- chalcopyrite silver gallium sulfide [I-42d]: OFR2 V/N 21.2 Å³ per atom [experimental value: volume = 21.30 Å³/atom (diffraction)]
- Tl (thallium) [P6<sub>3</sub>/mmc]: BEEF-vdW V/N 33.3 Å³ per atom [experimental value: volume = 28.04 Å³/atom (5 K, diffraction)]